Calculated properties

HgCl2 (space group Pnma), on the r2SCAN+rVV10 structure by QSGW with the vertex => computed minimum direct band gap 5.63 eV; vs expt.: optical gap = 4.45 eV (300 K, optical absorption edge)